Simulation summary

MEAM (force field) predicts that Mn3Ni7 (C2/m) (remark: not the ground state) has a V/N of 11.4 Å^3/atom. DFT-r2SCAN gives Al4NP2Sb (Ima2, no. 46) a V/N of 19.3 Å^3/atom. r2SCAN+D3(BJ)-ATM predicts that C5H11NO5 (Cc, no. 9) has a V/N of 8.1 Å^3/atom. Measurements on C5H11NO5 (Cc) find a volume of 8.36 Å³/atom (122 K, diffraction). SevenNet-l3i5 (machine-learned potential) gives SeY (Pm-3m, no. 221) a V/N of 22.6 Å^3/atom. Experiment gives SeY (Fm-3m) a volume of 23.19 Å³/atom (diffraction).